TiIrSi (Pnma) was studied in PBEsol, where its reflectance R at λ = 589 nm equals 51.54 %, its index of refraction n for 589 nm light equals 3.712, its absorption index k at 589 nm equals 2.904, its index of refraction n for 193 nm light equals 1.887 and its absorption index k at 193 nm equals 2.284. Within PBEsol, Au5VAs (P4/mmm) (on the lattice of VPd5As) is found to have a mean nearest-neighbour distance of 2.573 Å and an average first-shell bond length around the Au site of 2.733 Å. Within MS-PBEl, CoCuGe (P-62m) is found to have an electronic density of states near the Fermi level (within about 0.2 eV) of 0.341 states/eV per atom. Within r2SCAN, SrBF5 (Pmn21) is found to have a conduction-band effective mass of 0.62 m_e. Within PBEsol, InCu2Ca (R-3m) is found to have a lowest optical-branch frequency at the BZ center (negative for an imaginary mode) of 61.23 cm^-1. Within HSE06, Zn2Cd2Se3Te (C2) (+1% biaxial strain in the (001) plane, other dimensions held) is found to have a conduction-band effective mass of 0.11 m_e. Within AM05, Al7Ag2LaCa2 (R-3m) is found to have an electronic density of states near the Fermi level (within about 0.4 eV) of 0.413 states/eV per atom. NiSi2 (Fm-3m) (+1.5% biaxial strain in the (001) plane, other dimensions held) was studied in SevenNet-l3i5 (machine-learned potential) (remark: without LO-TO splitting), where its highest-frequency Γ mode without LO–TO splitting equals 267 cm^-1. Pt4GeTe5 (R-3m) was studied in optB88-vdW, where its electronic density of states near the Fermi level (within about 0.2 eV) equals 0.454 states/eV per atom. Within PBEsol, MnPd5 (Cmmm) is found to have a magnetic moment per atom of 0.81 Bohr magnetons per atom. In3Cr2Hf3 (Immm) (spins alternating (001) planes) was studied in PBEsol, where its magnetic moment per atom equals 0.00 Bohr magnetons per atom. delafossite LaCuO2 (R-3m) (-3% biaxial strain in the (11-20) plane) was studied in PET-MAD-S 1.6+D3(BJ) (machine-learned potential), where its energy difference ΔE with respect to the unstrained lattice equals 18.74 meV/atom and its mean in-plane stress σ_∥ (positive = tensile) equals -5.788 GPa. Within r2SCAN+rVV10, SnHfFeLiO6 (R3) (on the lattice of LiFeHfTiO6) is found to have a computed E_g of 1.70 eV. Within PBEsol, a nanosheet of Mo2S2SeTe (remark: doubtful) is found to have a direction-averaged hole mass m_h (harmonic mean) of 0.712 m_e. Experimentally, unstrained Bi2Te3 (tetradymite, R-3m) has an electron mass of 0.58 m_e (density-of-states). Bi2Te3 (P-3m1) (-2% biaxial strain in the (0001) plane) was studied in r2SCAN+D3(BJ) (remark: doubtful), where its conduction-band effective mass equals 0.14 m_e. CuAg4Br5 (R3m) was studied in HSE06, where its computed E_g equals 2.06 eV. Zn2MnSrBaAs2O2 (I4mm) (+1% biaxial strain in the (001) plane) was studied in r2SCAN, where its lattice constant a equals 4.222 Å, its lattice parameter c equals 18.96 Å, its theoretical density equals 5.823 g cm⁻³, its mean nearest-neighbour distance equals 2.447 Å, its min. Sr–1NN distance equals 2.629 Å and its distance from strontium to the furthest atom in its first coordination sphere equals 2.629 Å. VRb2SeCl5 (I4mm) (on the lattice of Rb2NbSeCl5) was studied in HSE06, where its computed lowest direct bandgap equals 2.102 eV and its median optical excitation energy equals 6.649 eV. Within HSE06, Ge3SeTe2 (Immm) is found to have a computed E_g of 0.41 eV. Within r2SCAN+rVV10, AlPb4Ca5 (P4/mmm) is found to have a computed E_g of 0.00 eV. When PuTe (Fm-3m) is measured, the bulk modulus is 34 GPa (high-pressure X-ray diffraction). PuTe (Pm-3m) was studied in HSE06 (remark: doubtful), where its B_0 equals 37 GPa. Within WC, CrFeRhGe (F-43m) is found to have a computed E_g of 0.00 eV. Within PBEsol, In5Gd3O12 (Ia-3d) is found to have a computed E_g of 1.79 eV. Within RPA@r2SCAN, TaZr3Ge2 (P-3m1) is found to have an E_f of -0.51 eV/atom. AlInCl6 (C2) (+0.5% uniaxial strain along [100]) was studied in PET-MAD-S 1.6+D3(BJ) (machine-learned potential), where its energy difference ΔE with respect to the unstrained lattice equals 0.094 meV/atom and its uniaxial stress (+ tensile, − compressive) equals 0.250 GPa. In3AsSb2 (P-3m1) (-1.6% uniaxial strain along [0001]) was studied in PBEsol, where its atomic volume equals 25.7 Å^3/atom. Hg4SSe2Te (P-4m2) was studied in r2SCAN, where its computed E_g equals 0.00 eV. Within LDA, Co2RhIrMo4 (P4/mmm) is found to have an E_f of -0.14 eV/atom. Within HSEsol, CrHfF6 (I4/mmm) (spins alternating (110) planes) (remark: doubtful: it includes the strain energy of another functional's geometry) is found to have an energy relative to the FM-initialized state of -4.42 meV per Cr atom. RuIr5Ta2Ge4 (I4/mmm) (+2.4% biaxial strain in the (001) plane, other dimensions held) was studied in PBEsol, where its electronic density of states near the Fermi level (within about 0.4 eV) equals 0.568 states/eV per atom, its energy difference ΔE with respect to the unstrained lattice equals 29.55 meV/atom and its mean in-plane stress σ_∥ (positive = tensile) equals 12.50 GPa. Within PBEsol, Ni2NbV3 (P4/mmm) is found to have a B_0 of 201 GPa. AgCo2Ta2 (P4/mbm) was studied in r2SCAN, where its B_0 equals 209 GPa.